Ir3Co4 (Immm), at 3 GPa | PBEsol | cell volume per atom 11.8 Å3/atom
InPt2Lu2 (P4/mbm) | r2SCAN | cell volume per atom 20.8 Å3/atom
alpha-perfluoromethane (C2/c), under 3 GPa | LDA | cell volume per atom 9.7 Å3/atom; vs experimental value: CF4 (C2/c) at ambient pressure: volume = 13.32 Å³/atom (diffraction)
InB3N4 (Cm) | MS1 | cell volume per atom 10.4 Å3/atom
NaLuTe2 (P63/mmc) | MACE-MPA-0 (machine-learned potential) | cell volume per atom 31.8 Å3/atom
Al8NbTi3 (Cm) | r2SCAN | cell volume per atom 15.8 Å3/atom
Pt2V2Se5Te3 (P3m1) | rev-vdW-DF2 | cell volume per atom 22.5 Å3/atom
MgV2B6 (P6/mmm) | GAM | cell volume per atom 7.7 Å3/atom
Ba3SrTaNbO9 (P3m1) | r2SCAN | cell volume per atom 15.6 Å3/atom
Al5Ni4Ru (P4/mmm), +0.75% strain applied along the [001] axis | PBEsol | cell volume per atom 12.1 Å3/atom
Ga5P2As2Sb (C2) | r2SCAN | cell volume per atom 22.8 Å3/atom
Cu2SrGeSb2 (P-3m1), -1% (0001) biaxial strain | HSE06 | cell volume per atom 22.8 Å3/atom